formula, symmetry, functional, lattice constant a [Å], b [Å], cell parameter along the c axis [Å], measured
Rb4Ge(P2Se6)2, "Pca2_1, #29", PBE0, 14.826, 7.595, 24.769, "a = 14.188, b = 7.357, c = 24.291 Å (293 K, diffraction, on the paper's own axes)"
KH3Se2O6, "Pbcn, #60", B3LYP, 16.597, 6.564, 6.595, -